Simulation summary

DFT-r2SCAN run on Ge3Se5O [P1] finished: calculated E_gap = 1.32 eV
r2SCAN+SOC run on W4C3 [I4/mmm], Si substituting for C (site 2 of 2), 1 in 15 finished: energy of substitution = 3.31 eV
DFT-PBEsol run on La6AlSb2, (10-10) film, about 7 Å thick (on the ordered crystal's own axes), with Y for the outermost La finished: average nearest-neighbor distance ⟨dNN⟩ = 3.085 Å, thickness excluding van der Waals radii = 5.239 Å, minimum distance d_min from a substitution site to any atom in the rest of the slab = 3.036 Å
r2SCAN-L run on Zr2TiNi4Sb4 [I-42m, tetragonal], Ti_Zr^{0} defect, supercell of 33 atoms finished: calculated largest spacing between adjacent energy levels near the Fermi level = 0.598 eV, calculated E_LUMO − E_HOMO = 0.598 eV
TPSS run on Yb4H4Br3Cl [I4mm] (remark: 4f levels left out) finished: calculated E_gap = 4.70 eV
DFT (LDA) run on BiF2Cl, (001) film, about 14 Å thick (on the ordered crystal's own axes), with H for the outermost F finished: electron affinity = 4.24 eV
r2SCAN+D3(BJ)-ATM+SOC run on Mo4S5Se2Te [Pm, monoclinic], free-standing 2D crystal, layer count 3 finished: hole effective mass (harmonic mean over directions) = 1.483 m_0
r2SCAN+SOC run on BaPt2As2 [I4/mmm, tetragonal], V_Pt^{0} defect (4-fold site), 30-atom host supercell, chemical potentials taken from the elemental phases (remark: doubtful: it includes the strain energy of another functional's geometry) finished: defect formation enthalpy ΔHf = -0.21 eV
DFT-HSE06 run on Pt2Te [P6_3/mmc, hexagonal], P_Te defect, site fraction 1/8 finished: energy of substitution = 0.02 eV
DFT-PBEsol run on BaAl2O4 [Ama2, orthorhombic] finished: calculated largest spacing between adjacent energy levels near the Fermi level = 3.926 eV, calculated E_LUMO − E_HOMO = 3.926 eV; vs measured: BaAl2O4 (P63): optical gap 6.5 eV (roughly, at 10 K, by ultraviolet excitation spectroscopy, on a powder)
DFT-r2SCAN run on NaAgO [Cmme], Co substituting for Ag, 1 in 8 finished: lattice constant a = 5.597 Å, b = 6.132 Å, c lattice constant = 5.288 Å, average bond length at the dopant site (2 nearest neighbors) = 1.822 Å, volumetric strain based on volume per atom = -1.081 %
DFT-r2SCAN run on ScCr5 [C2/m, monoclinic] finished: average distance from Cr to its 12 nearest neighbors = 2.642 Å
DFT-HSE06 run on TaNb2Rh3 [P4/mmm], Hf substituting for Ta, 1 in 4 finished: energy of substitution = -0.14 eV
DFT-PBEsol run on CdZn3S4 [P-4m2, tetragonal], In_Zn defect (site 1 of 2), site fraction 1/12 finished: energy of substitution = 1.59 eV
DFT-HSE06 run on NaAgPbSe2 [P2/c] finished: ΔHf = -0.61 eV per atom
HSE12 run on MgSc2Hf [R-3m], (10-10) surface, 4.6 Å film finished: vacuum work function = 3.55 eV
DFT (LDA) run on Ga5Al3As4Sb4 [Cm, monoclinic], V_As^{0} defect (site 2 of 4), 32-atom host supercell, chemical potentials taken from the elemental phases (remark: doubtful: it includes the strain energy of another functional's geometry) finished: defect formation enthalpy ΔHf = 3.16 eV
HISS run on Nb4InGaB2 [P-6m2, hexagonal] finished: average DOS within approximately ±0.4 eV of the Fermi level = 0.229 states/eV per atom
DFT-r2SCAN run on TiPt2Ga [P63/mmc], (10-10) surface, 10.9 Å film finished: surface energy γ = 2.27 J/m2
PET-MAD-S 1.6 (machine-learned potential) run on HfTi2SiC4 [P3m1, trigonal] finished: volume per atom = 13.0 A^3/atom
DFT-PBEsol run on FePdNi4 [C2/m, monoclinic] finished: lattice constant a = 7.968 Å, b = 3.534 Å, c lattice constant = 5.083 Å, density = 9.727 g/cm^3, average nearest-neighbor distance ⟨dNN⟩ = 2.470 Å, cell angle beta (conventional cell) = 108.7 deg
PBEsol+DMFT run on AgNiS2 [P63/mmc], (11-20) surface, 5.0 Å film finished: max. long-lived d moment (PM state) = 0.265 Bohr magnetons, largest instantaneous d-shell magnetic moment = 1.111 Bohr magnetons, m*/m_band = 1.357
HSE12 run on (110)-oriented IrRhZnGa surface [F-43m, cubic], 4.2 Å thick layer (remark: doubtful: it includes the strain energy of another functional's geometry) finished: surface energy γ = 2.09 J/m2
DFT-r2SCAN run on Hf2Ta2C3N [Pmmm, orthorhombic] finished: lattice constant a = 3.219 Å, b = 4.482 Å, c lattice constant = 6.442 Å
DFT-HSE06 run on Ta4GeSi, (101) thin film, approximately 8 Å thick, with Pb on the outermost Ge sites finished: vacuum work function = 4.12 eV
DFT-r2SCAN run on Ta2Mn3Ge [R-3m], Ti substituting for Ta, 1 in 8 (remark: doubtful) finished: lattice constant a = 4.926 Å, c lattice constant = 11.96 Å, average bond length at the dopant site (16 nearest neighbors) = 2.910 Å, volumetric strain based on volume per atom = 0.443 %
DFT-HSE06 run on MgZrTa2O8 [P2, monoclinic] finished: lattice constant a = 4.797 Å, b = 5.700 Å, c lattice constant = 5.093 Å
r2SCAN+rVV10 run on (001)-oriented Pd2In surface [Pnma, orthorhombic], 16.5 Å thick layer finished: average DOS within approximately ±0.2 eV of the Fermi level = 0.373 states/eV per atom
DFT-r2SCAN run on Li2Cu2TeO6 [C2/m, monoclinic] finished: calculated largest spacing between adjacent energy levels near the Fermi level = 1.569 eV, calculated E_LUMO − E_HOMO = 1.569 eV
DFT-PBEsol run on (100)-oriented TiMo3 surface [Cmmm, orthorhombic], 9.4 Å thick layer finished: calculated E_gap = 0.00 eV
DFT-r2SCAN run on (0001)-oriented Pd2Sn4Sb surface [R-3m, rhombohedral], 9.5 Å thick layer finished: vacuum work function = 4.24 eV
DFT-PBEsol run on (11-20)-oriented KGeVCl6 surface [P312, trigonal], 13.0 Å thick layer (remark: doubtful: the result may have an error that comes from the set-up or the analysis) finished: maximum spin magnetic moment on a single atom = 1.896 Bohr magnetons